Computed values

Ag₃Hg₂In₃Te₈ (P4̄, no. 81)
functional: DFT-r2SCAN
a-axis lattice thermal conductivity at 300 K (r2SCAN, phonon BTE): 0.90 W/(m·K)
lattice thermal conductivity along the b axis at 300 K (BTE, r2SCAN): 0.90 W/(m·K)
κL along c at 300 K (r2SCAN-BTE): 0.76 W/(m·K)
thermal-conductivity-weighted median phonon mean free path at 300 K from r2SCAN BTE calculations: 73.3 nm
r2SCAN-BTE orientationally averaged lattice thermal conductivity at 300 K in the isotopically pure limit: 0.85 W/(m·K)
four-phonon scattering rate of heat-carrying phonons normalized to their total rate at 300 K (Boltzmann equation, r2SCAN functional): 32.1 %

Li₃YS₃ (0001) surface (R3̄, no. 148)
functional: DFT-r2SCAN
surface formation energy: 0.37 J m⁻²

hawleyite (CdS)
functional: r2SCAN+rVV10
E_f: -0.78 eV atom⁻¹
measured: formation enthalpy = -147.6 kJ/mol (powder, 298 K, oxide melt drop solution calorimetry)

Mg2TiO4 (P4122)
functional: r2SCANh
ε(0): 14.3
measured: Mg2TiO4 (Fd-3m): static permittivity = 16 (ceramic)

Ba₃ZnNb₂O₉ (P3̄m1, no. 164)
functional: r2SCANh
volume per atom: 13.7 A^3/atom

Na2CuP (Cmcm)
functional: DD-r2SCANH with spin-orbit coupling
theoretical bandgap energy: 1.40 eV

SnTe₂ (101̄2) surface (P3̄m1, no. 164)
functional: r2SCAN+rVV10
surface formation energy: 0.31 J m⁻²

Sr₂Pb₃O₈ (C2/m, no. 12)
functional: DFT-HSE06
theoretical minimum direct energy gap: 2.65 eV
theoretical band gap with SOC: 2.45 eV

Sb₂Se₃ (P2₁/c, no. 14)
functional: a photodiode's simulation (drift-diffusion, with HSE06's gap and AMSET on r2SCAN's bands)
photodiode cut-off frequency: 2.66 GHz
bandwidth-efficiency product: 2.66 GHz
saturation current density J_sat: 254.9 A/cm²
quantum efficiency at a wavelength of 355 nm: 100 %

Sc4Sb3Te (Pm-3m)
functional: r2SCAN+rVV10, Reuss's bound at 300 K
Reuss bulk modulus KR at 300 K (r2SCAN): 69.7 GPa

In₂O(PO₄) (P1̄, no. 2)
functional: derived from AMSET without the carriers' screening of phonons (r2SCAN's bands fitted to HSE06's, with spin-orbit coupling), and from the phonons' Boltzmann equation (r2SCAN+rVV10)
maximum p-type thermoelectric figure of merit at 900 K (κL scaled from 300 K): 0.062

MgHf₄N₅ (312̄) surface (C2/m, no. 12)
functional: DFT-r2SCAN
surface formation energy: 1.61 J m⁻²

MnCN₂ (R3̄m, no. 166)
functional: PBEsol, on the structure from r2SCAN, of the electrons alone, at long wavelengths
index of refraction (GGA-PBEsol): 2.744
birefringence Δn calculated with PBEsol: 1.306

CaTe₃O₈ (C2/c, no. 15)
functional: DFT-HSE06
magnetic moment per atom: 0.00 μB per atom

AsTeS₂ (P1, no. 1)
functional: an optimally tuned hybrid with spin-orbit coupling
theoretical bandgap energy: 2.58 eV

BaAl₂Te₄ (110) surface (P4/nbm, no. 125)
functional: r2SCAN+rVV10
surface formation energy: 0.44 J m⁻²